SrThAs2 (R-3m)
functional: HSE06 with spin-orbit coupling
calculated VBM–CBM gap: 0.6 eV

In2TiF6 (Fm-3m)
functional: G0W0 with spin-orbit coupling
calculated VBM–CBM gap: 5.7 eV

MgSc2Se4 spinel
functional: r2SCAN+rVV10
calculated VBM–CBM gap: 1.5 eV
experiment: band gap 2.3 eV (powder, optical absorption)

KMgBi (P4/nmm)
functional: HSE06
calculated VBM–CBM gap: 1.1 eV
experiment: band gap 0.02 eV (single crystal, 5.2 K, scanning tunnelling spectroscopy)

Na2Cd(CO3)2 (R-3)
functional: HSE06+D3
calculated VBM–CBM gap: 5.1 eV

AlVO4 (P-1)
functional: r2SCAN
calculated VBM–CBM gap: 3.5 eV

IBr (Cmcm)
functional: HSE06
calculated VBM–CBM gap: 2.3 eV

CsGeVO4 (P3m1)
functional: HSE06
calculated VBM–CBM gap: 3.8 eV

K3GeF7 (P4/mbm)
functional: HSE06
calculated VBM–CBM gap: 7.2 eV

Tl4SnSe3 (I4/mcm)
functional: HSE06
calculated VBM–CBM gap: 0.0 eV

Li2BeSe2 (P-4m2)
functional: r2SCAN+rVV10
calculated VBM–CBM gap: 2.7 eV

Ac2SnCl2 (P-3m1)
functional: HSE06
calculated VBM–CBM gap: 0.9 eV

InSBr (R3m)
functional: HSE06
calculated VBM–CBM gap: 3.0 eV

Tl2HgS2 (Pbca)
functional: HSE06
calculated VBM–CBM gap: 1.7 eV

Ba2CuAsF2 (P63/mmc)
functional: r2SCAN
calculated VBM–CBM gap: 0.9 eV

SrNi2Si (Pmmn)
functional: r2SCAN+rVV10
calculated VBM–CBM gap: 0.0 eV